Simulation summary

## ordered Ga₀.₇₅Al₀.₂₅N [Pm], Oᵢ⁰, 32 atoms/cell
PBE results
calculated maximum gap around the Fermi energy: 2.463 eV
calculated E_gap (HOMO-LUMO): 2.463 eV
experiment: Ga0.75Al0.25N (alloy, amorphous): optical gap 4.1 eV (film, from transmission cutoff near 300 nm, UV-visible transmission)

## SnGeO2 [P4/nmm], neutral Sn-on-Ge antisite, 32-atom cell
r2SCAN results
calculated maximum gap around the Fermi energy: 0.651 eV
calculated E_gap (HOMO-LUMO): 0.651 eV

## ordered GaP₀.₅As₀.₅ [P3m1]
PBEsol results
calculated maximum gap around the Fermi energy: 0.633 eV
calculated E_gap (HOMO-LUMO): 0.633 eV
experiment: GaP0.5As0.5 (alloy, F-43m): band gap 2.0 eV (300 K)

## ordered Sn₀.₂₅Si₀.₇₅O₂ [Immm]
HSE06@PBE results
calculated maximum gap around the Fermi energy: 5.752 eV
calculated E_gap (HOMO-LUMO): 5.752 eV

## ZnCdSSe [P3m1], Br_Se, sublattice concentration 1/9
PBEsol+D3(BJ) results
calculated maximum gap around the Fermi energy: 0.743 eV
calculated E_gap (HOMO-LUMO): 0.000 eV
experiment: Cd0.5Zn0.5S0.5Se0.5 (wurtzite, P63mc): band gap 2.43 eV (film, 300 K, optical transmission)

## ordered ZnS₀.₅Se₀.₅ [P4̄m2], V_S⁰, 32 atoms/cell
HSE06@PBE results
calculated maximum gap around the Fermi energy: 2.715 eV
calculated E_gap (HOMO-LUMO): 2.715 eV

## Na6O2BrCl [Fm-3m], neutral Br-on-Cl antisite, 40-atom cell
PBE results
calculated maximum gap around the Fermi energy: 2.183 eV
calculated E_gap (HOMO-LUMO): 2.183 eV

## rutile TiO₂, F_O, -1.2% (001) epitaxial strain, dopant fraction 1/16
r2SCAN results
calculated maximum gap around the Fermi energy: 2.499 eV
calculated E_gap (HOMO-LUMO): 0.000 eV
experiment: undoped TiO2 (rutile, P42/mnm): band gap 3.0 eV (direct)

## antiperovskite Na₃OCl, Br_Cl, sublattice concentration 1/8
r²SCAN+D4 results
calculated maximum gap around the Fermi energy: 2.748 eV
calculated E_gap (HOMO-LUMO): 2.748 eV

## wurtzite AlP [P6₃mc], Pᵢ⁰, 36 atoms/cell
LDA results
remark: doubtful
calculated maximum gap around the Fermi energy: 0.773 eV
experiment: undoped AlP (F-43m): band gap 2.43 eV

## ZnMgSSe [P3m1]
HSE06 results
calculated maximum gap around the Fermi energy: 2.747 eV
calculated E_gap (HOMO-LUMO): 2.747 eV

## ordered AlP₀.₂₅As₀.₇₅ [Pmm2]
SCAN results
calculated maximum gap around the Fermi energy: 1.614 eV
calculated E_gap (HOMO-LUMO): 1.614 eV

## bütschliite CaK₂C₂O₆, Al_C, 25% Al doping
r2SCAN results
remark: doubtful: the moment doesn't fit the electron count, so bands are partly filled on this k-mesh
calculated maximum gap around the Fermi energy: 4.212 eV
calculated E_gap (HOMO-LUMO): 0.000 eV

## MgI2O6 [P3]
r2SCAN results
calculated maximum gap around the Fermi energy: 3.666 eV
calculated E_gap (HOMO-LUMO): 3.666 eV

## Ga₇P₄As₂Sb [P1], Cuᵢ⁰, 28 atoms/cell
rSCAN results
calculated maximum gap around the Fermi energy: 0.548 eV
calculated E_gap (HOMO-LUMO): 0.000 eV

## CoCO3 [R-3c], Cu substituting for Co, 1 in 8
B3LYP results
remark: doubtful
calculated maximum gap around the Fermi energy: 2.077 eV
calculated E_gap (HOMO-LUMO): 2.057 eV
total spin moment per cell: 4 μ_B
maximum spin magnetic moment on a single atom: 2.718 μ_B